Simulation summary

C1 Hf3 N2 (P-3m1, trigonal)
functional: DFT (PBEsol)
DOS within ~0.2 eV of E_F: 0.258 states/eV per atom

zinc-blende aluminum arsenide (F-43m, cubic), -0.5% [001] uniaxial strain
functional: PBE+D3(BJ)
V/N: 22.8 Å³ per atom
measured: unstrained AlAs (F-43m): volume 22.67 Å³/atom (diffraction)

C2 Hf1 Nb1 (I41/amd, tetragonal)
functional: PET-OMAD-S (machine-learned potential)
lowest ω_opt(Γ) (< 0 if imaginary): 159.7 cm⁻¹

Al1 As3 B1 Ga1 (P3m1, trigonal)
functional: DFT (PBEsol)
lattice constant a: 3.795 angstrom
unit-cell edge length c: 9.476 angstrom
calculated density: 4.668 g/cm³
average nearest-neighbour interatomic distance: 2.265 angstrom
min. Al–1NN distance: 2.389 angstrom
longest Al–X distance (X = first-shell neighbor): 2.439 angstrom

C4 Hf1 Ti3 (Pm-3m, cubic)
functional: DFT (PBE)
heat of formation: -0.86 eV atom⁻¹

rhombohedral LAO, pressurized to 8 GPa
functional: PET-MAD-S 1.6 (machine-learned potential)
orientation-averaged phonon thermal conductivity at 300 K: 15.09 W/m·K
lattice thermal conductivity perpendicular to the c axis at 300 K: 14.67 W/m·K
lattice thermal conductivity κ_L along c at 300 K: 15.91 W/m·K
directionally averaged lattice thermal conductivity at 300 K without isotope scattering: 15.11 W/m·K
measured: LaAlO3 (R-3c) at ambient pressure: thermal conductivity 0.32 W/(cm K) (single crystal, substrate at superconducting YBCO bolometer operating temperature), thermal conductivity 9 W/(m K) (295 K)

platinum (Fm-3m, cubic)
functional: DFT (PBE)
V/N: 15.6 Å³ per atom
measured: volume 15.08 Å³/atom (diffraction)

Al5 Ni1 (P4/mmm, tetragonal)
functional: DFT (PBEsol)
DOS within ~0.2 eV of E_F: 0.384 states/eV per atom